Formula; Symmetry; System; experimental value; Theory; Remark; Top optical phonon [cm⁻¹]
tetragonal GeZr₃O₈; I4̄2m, No. 121; -; -; PBEsol; without LO-TO splitting; 736
rhombohedral Sn₂Cd₃SSe₄; R3m, No. 160; -; -; r2SCAN; without LO-TO splitting; 214
wurtzite MgSe; -; -4.5% biaxial strain in the (10-10) plane; -; PET-OMat-S (machine-learned potential); without LO-TO splitting; 294
Er2SbSe; R-3m; -; -; PET-OMat-S (machine-learned potential); without LO-TO splitting; 160
rhombohedral PbSnTe₂; R3m, No. 160; -2.4% uniaxial strain along [1-100]; unstrained Pb0.5Sn0.5Te (alloy, cubic rocksalt, Fm-3m): highest zone-centre phonon 41.13 cm⁻¹ (300 K, inelastic neutron scattering); HISS; without LO-TO splitting; 149
cubic MgYCuZn; F4̄3m, No. 216; -; -; HSE06; without LO-TO splitting; 223
cubic HgTe; F4̄3m, No. 216; +2% uniaxial strain along [111]; HgTe (zinc blende, F-43m): highest zone-centre phonon 116 cm⁻¹ (film, 1.5 K, resonant Raman scattering); PBEsol+D3; without LO-TO splitting; 116
cubic TaNi₂In; Fm3̄m, No. 225; -; -; HSE12s; without LO-TO splitting; 197
Zn5Cu3; P4/mmm; -; -; PBEsol; without LO-TO splitting; 213
tetragonal LaCo₂GeSi; I4mm, No. 107; -; -; PBEsol; without LO-TO splitting; 385
cubic TaCo₂Ga; Fm3̄m, No. 225; -3.6% biaxial strain in the (001) plane; -; HSE06; without LO-TO splitting; 264
rhombohedral CS₁₄; R3̄m, No. 166; at 4.5 GPa; -; vdW-DF-cx; without LO-TO splitting; 1503